First-principles data

r2SCAN+rVV10 gives monoclinic InTaO4 (110) with a cubic RbCl (110) overlayer, coincidence cell 2 a work of separation of 0.579 J/m^2, a minimum distance across the interface d_min of 2.53 Å and an interface dipole (ID) of -1.12 eV.
DFT (r2SCAN) predicts that rutile NbO2 (remark: the crystal is unstable) has a −ΔE_rxn with solid Ni of 0.12 eV per Ni atom.
r2SCAN+rVV10 gives tetragonal AgAuF4 (112) with a rhombohedral Ba2NF (0001) overlayer a work of separation of 1.77 J/m^2, a minimum distance across the interface d_min of 2.49 Å and an interface dipole (ID) of -3.77 eV.
r2SCAN+rVV10 predicts that Zr5CuBi3 (P6_3/mcm) has a cell volume per atom of 21.6 Å3/atom. In the lab, it shows a volume of 22.81 Å³/atom (293 K, diffraction).
r2SCAN+rVV10 predicts that cubic Li2AgSb (100) with a face-centered cubic Ag (100) overlayer has a minimum distance across the interface d_min of 2.60 Å and an interface dipole (ID) of 1.06 eV.
HSE06+SOC predicts that the GaSb/InAlAs (In fraction 0.75) heterojunction, (001) orientation, at the in-plane lattice constant of InAs has a conduction band offset of the second layer with respect to the first layer of -0.594 eV, a valence band offset of the first layer with respect to the second layer of 0.657 eV, a calculated band gap Eg of the first layer of 0.610 eV and a calculated band gap Eg of the second layer of 0.674 eV.
r2SCAN+rVV10 gives Fm-3m CaTe(100) on I4/mmm Ca4As2O(001) a work of separation of 1.09 J/m^2, a minimum distance across the interface d_min of 3.00 Å and an interface dipole (ID) of 0.739 eV.
DFT (r2SCAN) predicts that ZrFe6Ga6 (Immm) has a ΔHf of -0.27 eV/atom.